Simulation summary

With PBEsol, we obtain for tetragonal MgSc₂Ga₂ (P4/mbm, no. 127) a lattice constant a of 7.249 Å and a lattice constant c of 3.704 Å. In experiments on it, a = 7.158, c = 3.917 Å (293 K, diffraction).
With PET-OMat-S (machine-learned potential), we obtain for AuCu3-type ScIn₃ a volume of 23.5 Å³ per atom. As measured, ScIn3 (Pm-3m) has a volume of 22.18 Å³/atom (diffraction).
Calculations on the (010) surface of RbTlTe (Pnma) (5.1 Å film) with r²SCAN+D3(BJ) yield an electron affinity of 1.13 eV.
Calculations on a sheet of WSeTe (P-3m1) (2 layers) with LDA yield an electron affinity of 3.56 eV.
With PBE, we obtain for substitutional Ga on the Zn site (Ga_Zn) in rhombohedral ZnSiN₂ (R3m, no. 160) (1 in every 7 substituted) a substitution energy of 0.23 eV.
With HSE06, we obtain for a neutral vacant O site (Va_O) (site 2 of 8) in monoclinic HfTi₃O₈ (Pm, no. 6) (cell size N_atoms = 24) a calculated widest gap near the Fermi level of 3.116 eV and a calculated gap between filled and empty levels of 1.125 eV.
Calculations on a (110) film of PdSn4 (about 8 Å thick, with Ge for the outermost Sn) with PBEsol yield a mean distance to the nearest neighbour of 2.677 Å, a height between the outermost atoms of 6.827 Å and a distance from a replaced site to the nearest atom of the rest of the film of 2.604 Å.
Calculations on a free-standing 2D crystal of rhombohedral Sb₂STe₂ (R3m, no. 160) (2 monolayers) with PBE+D3(BJ) yield a cleavage energy of 0.54 J/m².
Calculations on substitutional Se on the P site (Se_P) in tetragonal B₂PN (P4̄m2, no. 115) (1 in every 8 substituted) with r2SCAN yield a substitution energy of 2.89 eV.
With PBEsol, we obtain for the (112̄0) facet of R8 Ge (7.5 Å slab, dangling bonds saturated with H) a calculated band gap of 1.01 eV.
With SevenNet-0 (machine-learned potential), we obtain for monoclinic Al₆SbAs₄P (Cm, no. 8) a transverse speed of sound in a polycrystal of 2.900 km/s and an elastic Debye temperature of 334.8 K.
With PBE, we obtain for the (112̄0) facet of rhombohedral HgZnSe₂ (R3m, no. 160) (film 4.2 angstroms in thickness) an electron affinity of 4.02 eV.